DFT results

Compound  Symmetry  Functional  Volume [Å³/atom]  experimental value
Ti4Ni3Pd  R-3m  r²SCAN  14.0  -
LiTlThCl6  P-31c  r2SCAN+rVV10  30.3  -
RbGdZnTe3  Cmcm  r2SCAN+rVV10  34.2  -
CrNdOS₂  No. 12  r²SCAN  16.9  volume = 16.55 Å³/atom (diffraction)
double perovskite O₆OsSr₂Y  -  r²SCAN  13.8  -
cadmium orthoborate  No. 2  r²SCAN  12.2  Cd3(BO3)2 (Pnnm): volume = 11.70 Å³/atom (290 K, diffraction)
C₆H₁₄N₄O₂  No. 15  r2SCAN+rVV10  7.6  volume = 8.24 Å³/atom (297 K, diffraction)
Rb2KSbCl6  P21/c  r2SCAN+rVV10  31.9  -
EuO₈ThV₂  No. 119  r²SCAN  14.6  -
F₆Ga₃O₆RbSe₂  No. 186  r²SCAN  14.6  volume = 14.49 Å³/atom (293 K, diffraction)
ClLa₄O₈P  No. 31  r²SCAN  16.5  ClLa4O8P (P21/c): volume = 16.68 Å³/atom (293 K, diffraction)
Rb2KAlF6  Fm-3m  r²SCAN  16.2  -
F₉Li₂PuRb₃  No. 164  r²SCAN  15.9  -
Co₁₂La₂Si₇  No. 174  r²SCAN  13.0  -
Cl₂F₄LiV  No. 139  r2SCAN+rVV10  16.9  -
Pa3Ni4Si4  Immm  r²SCAN  16.3  -
W2IrPt  Pmmm  r²SCAN  15.1  -
P₂Se₆Si  No. 146  r2SCAN+rVV10  24.3  -
AgBiLi₂  No. 216  r²SCAN  19.6  volume = 19.10 Å³/atom (diffraction)
Rb2WO2F4  C2/m  r²SCAN  16.7  -
Al₂Ga₅Zn₂  No. 2  r²SCAN  17.4  -
Al₄H₃O₁₅P₃  No. 15  r²SCAN  9.5  volume = 9.54 Å³/atom (diffraction)
cubic erbium trihydride  -  r²SCAN  8.1  -
yttrium oxytelluride  No. 70  r²SCAN  18.9  -
CaY3Zn2  P4/mmm  r²SCAN  27.5  -
AsLa₂Pt₄Sn₃  No. 115  r²SCAN  22.2  -
Ag₃Br₈Os  No. 21  r2SCAN+rVV10  27.7  -
Br₆Cs₂Li₂Pb  No. 12  r2SCAN+rVV10  36.2  -
C₁₆H₁₂N₂  No. 14  r2SCAN+rVV10  9.6  -
Cd₂K₂O₆Te  No. 12  r²SCAN  15.7  -
LaMg4Sn2  P42/mnm  r²SCAN  25.4  -
Au₃In₂Sb  No. 63  r²SCAN  22.8  -